{"formula": "hexagonal dipalladium silicide", "case": "under 2.5 GPa pressure", "xc": "PET-OMat-S (machine-learned potential)", "volume per atom [Å³/atom]": 14, "measured": "Pd2Si (P-62m) at ambient pressure: volume = 13.94 Å³/atom (diffraction)"}
{"formula": "monoclinic CoGeNiSi", "sg": "P21", "xc": "DFT (PBEsol)", "shortest Si nearest-neighbour distance [Å]": 2.306, "maximum distance from Si to its first-shell neighbors [Å]": 2.844}
{"formula": "hexagonal Mo2N3Ta", "sg": "P63/mmc", "xc": "LDA (VWN)", "remark": "doubtful: it includes the strain energy of another functional's geometry", "energy relative to the P-6m2 ordering [meV atom⁻¹]": 0.482}
{"formula": "monoclinic As2MnO8Sn", "sg": "C2/c", "xc": "PBE+U", "largest atomic spin magnetic moment [μ_B]": 3.130}
{"formula": "monoclinic Fe2NiPt", "sg": "P2/m", "case": "-1.5% isotropic strain within the (001) plane", "xc": "PET-OMat-S (machine-learned potential)", "strain energy [meV atom⁻¹]": 6.625, "⟨σ∥⟩ (tension positive) [GPa]": -5.224}
{"formula": "CoC2N2S2", "case": "sheet, +6% uniaxial strain in its plane, at right angles to a shortest lattice vector, other dimensions held", "xc": "MACE-MPA-0 (machine-learned potential)", "lowest optical phonon frequency at Γ (imaginary shown as negative) [cm-1]": 146.6}
{"formula": "cubic CuSc", "sg": "Pm-3m", "case": "keeping the ScAg lattice", "xc": "DFT-LDA", "average DOS within approximately ±0.2 eV of the Fermi level [states/eV per atom]": 0.759, "average electron speed at the Fermi level [10⁵ m/s]": 4.491, "arithmetic mean of the Voigt and Reuss shear moduli [GPa]": 30.13, "E_Hill [GPa]": 75.74, "stiffness matrix element C11 [GPa]": 88.93, "stiffness matrix element C12 [GPa]": 33.51}
{"formula": "tetragonal HfO8TiZr2", "sg": "I-42m", "case": "uniaxial strain ∥ [110]: +1.5%, transverse dimensions constant", "xc": "DFT (PBEsol)", "theoretical band gap [eV]": 3.4}